{"formula": "ZrWB4", "sg": "P-6m2", "case": "on the lattice of NbWB4", "xc": "SCAN", "density of states within about 0.4 eV of the Fermi level [states/eV per atom]": 0.169}
{"formula": "MoO3", "case": "sheet, +0.5% biaxial strain in its plane", "xc": "DFT-PBEsol", "ionization energy [eV]": 8.52}
{"formula": "TlO4Cl", "sg": "F-43m", "case": "+2.25% biaxial strain in the (110) plane", "measured": "unstrained TlO4Cl (F-43m): volume 18.36 Å³/atom (diffraction)", "xc": "DFT-PBE", "volume [Å³ per atom]": 20.1}
{"formula": "CuAl3", "sg": "C2/m", "case": "+1.2% uniaxial strain along [100]", "xc": "EAM (force field)", "volume [Å³ per atom]": 14.1}